{"formula": "Br₃ClCs₂Ge", "sg": "Immm, orthorhombic", "case": "under biaxial strain of -2% in the (001) plane", "xc": "HSE", "lattice constant a [Å]": 5.228, "lattice constant b [Å]": 5.439, "lattice constant c [Å]": 18.31, "density [g/cm³]": 3.913, "mean distance to the nearest neighbour [Å]": 3.004, "shortest distance from Cl to its first shell of neighbours [Å]": 2.614}
{"formula": "InPd₂Pt₆", "sg": "Imm2, orthorhombic", "case": "under biaxial strain of +0.75% in the (100) plane", "xc": "HSE", "density of states within about 0.2 eV of the Fermi level [states/eV per atom]": 0.724, "energy relative to the unstrained cell [meV/atom]": 0.602, "mean in-plane stress, positive in tension [GPa]": 0.762}
{"formula": "HgS₃Sn₂", "sg": "I4/mmm, tetragonal", "xc": "DFT-LDA", "formation energy [eV/atom]": -0.42}
{"formula": "CoSnCl6", "sg": "R-3", "xc": "N12", "remark": "doubtful", "hole mass (harmonic mean over directions) [m_e]": 3.707}
{"formula": "gallium trichloride", "sg": "P1̄, triclinic", "xc": "r²SCAN+rVV10", "volume [Å³/atom]": 28.0, "experimental value": "GaCl3 (C2/m): volume = 29.31 Å³/atom (diffraction)"}
{"formula": "C₅H₃At₂N", "sg": "Fmm2, orthorhombic", "xc": "HSE06+D3(BJ)", "electron effective mass [m_e]": 0.75}
{"formula": "Ca₂O₄Zr", "sg": "I4/mmm, tetragonal", "case": "with the lattice vectors of Ca₂MoO₄", "xc": "r²SCAN", "mean distance to the nearest neighbour [Å]": 2.051, "mean distance from the Zr site to its 6 nearest neighbours [Å]": 1.987}
{"formula": "Ag₂CaO₄", "sg": "I4₁/a, tetragonal", "xc": "MACE-MPA-0 (machine-learned potential)", "formation energy [eV/atom]": -1.10}
{"formula": "InSb4Al2N7", "sg": "R3m", "xc": "DFT-LDA", "remark": "doubtful: it includes the strain energy of another functional's geometry", "formation energy [eV/atom]": -0.20}
{"formula": "Al₆ScY₂Zn₆", "sg": "Fmmm, orthorhombic", "case": "under uniaxial strain of -1.2% in the [001] direction", "xc": "GGA-PBEsol", "computed band gap [eV]": 0.00}
{"formula": "Co₅CuPt", "sg": "I4mm, tetragonal", "case": "with the lattice vectors of Co₅NiCu", "xc": "r²SCAN", "magnetic moment [μB/atom]": 1.35}
{"formula": "ordered Cd₀.₈Zn₀.₂Se₀.₂Te₀.₈", "sg": "I4̄m2, tetragonal", "xc": "GGA-PBEsol", "lowest optical phonon at the zone centre (negative if imaginary) [cm⁻¹]": 29.58}
{"formula": "Lu3CuGeS7", "sg": "P63", "case": "at 2.5 GPa", "xc": "MACE-MPA-0+D3(BJ) (machine-learned potential)", "volume [Å³/atom]": 18.4}
{"formula": "Cl₆In₂KLa", "sg": "R3, rhombohedral", "xc": "r²SCAN", "elastic Debye temperature [K]": 99.73}
{"formula": "Pb₂Ta", "sg": "Fddd, orthorhombic", "case": "+3% [010] uniaxial strain, lateral dimensions fixed", "xc": "GGA-PBEsol", "density of states within about 0.4 eV of the Fermi level [states/eV per atom]": 0.563, "energy relative to the unstrained cell [meV/atom]": 10.90, "uniaxial stress, positive in tension [GPa]": 4.624}
{"formula": "NiN4H6O4", "sg": "C2/m", "case": "at 4 GPa", "xc": "r²SCAN", "computed smallest direct gap [eV]": 1.681}
{"formula": "Co₃Ni₂RuSi₄", "sg": "Pmm2, orthorhombic", "xc": "SevenNet-0 (machine-learned potential)", "volume [Å³/atom]": 12.2}
{"formula": "Ge₂Si₃Sn₂", "sg": "R3m, rhombohedral", "case": "under biaxial strain of +1.6% in the (0001) plane", "xc": "SevenNet-l3i5 (machine-learned potential)", "volume [Å³/atom]": 25.8}
{"formula": "Cd₂Mg₅S₄Se₃", "sg": "R3m, rhombohedral", "xc": "mBJ", "electron effective mass [m_e]": 0.39}
{"formula": "mercuric fluoride", "sg": "P4₂/mnm, tetragonal", "xc": "GGA-PBEsol", "volume [Å³/atom]": 16.7, "experimental value": "HgF2 (Fm-3m): volume = 14.17 Å³/atom (diffraction)"}
{"formula": "In₆MgSc", "sg": "P4/mmm, tetragonal", "xc": "PET-OMat-S (machine-learned potential)", "lowest optical phonon at the zone centre (negative if imaginary) [cm⁻¹]": 50.68}
{"formula": "C₅H₁₀F₆N₂O₄S₂", "sg": "P2₁/c, monoclinic", "xc": "r²SCAN-L", "remark": "doubtful: it includes the strain energy of another functional's geometry", "formation energy [eV/atom]": -0.75}
{"formula": "Ni₄Pt₅Ti", "sg": "P4/mmm, tetragonal", "xc": "vdW-DF-C09", "computed band gap [eV]": 0.00}
{"formula": "V2S3", "sg": "R-3c", "xc": "GGA-PBEsol", "density of states within about 0.2 eV of the Fermi level [states/eV per atom]": 0.514}